EuGa4 (I4/mmm): theory against experiment

### Volume
| source | value | notes |
|---|---|---|
| PET-OMat-S (machine-learned potential) | 20.95 Å³/atom | calculated |
| SevenNet-0 (machine-learned potential) | 20.97 Å³/atom | calculated |
| r2SCAN | 20.17 Å³/atom | calculated |
| PBE | 20.84 Å³/atom | calculated |
| PBEsol | 19.58 Å³/atom | calculated |
| the RPA on the volume (on r2SCAN's orbitals) | 20.08 Å³/atom | calculated |
| measured | 20.94 Å³/atom | diffraction |

### Net moment
| source | value | notes |
|---|---|---|
| PBEsol | 1.373 μB/atom | calculated |
| HSE06 | 1.396 μB/atom | calculated |
| r2SCAN | 1.383 μB/atom | calculated |
| LDA (VWN) | 1.376 μB/atom | calculated |
| PBE | 1.373 μB/atom | calculated |
| HISS | 1.398 μB/atom | calculated |
| LAK | 1.38 μB/atom | calculated |
| measured | 1.4 μB | saturation moment per atom, BaAl4-type tetragonal, single crystal, in a saturating field, 2 K, isothermal magnetisation |
| measured | 1.38 μB | saturation moment per atom, single crystal, in a saturating field, saturation magnetization |

### Lattice constant a
| source | value | notes |
|---|---|---|
| PBEsol | 4.332 Å | calculated |
| PBE | 4.431 Å | calculated |
| measured | 4.407 Å | - |
| measured | 4.39 Å | tetragonal BaAl4-type, 90 K, single crystal X-ray diffraction |
| measured | 4.38 Å | BaAl4-type tetragonal, single crystal, 4.5 K, single-crystal TOF neutron diffraction |

### Lattice constant c
| source | value | notes |
|---|---|---|
| PBEsol | 10.44 Å | calculated |
| PBE | 10.62 Å | calculated |
| measured | 10.661 Å | BaAl4-type tetragonal, 300 K, powder XRD |
| measured | 10.63 Å | BaAl4-type tetragonal, single crystal, 4.5 K, single-crystal TOF neutron diffraction |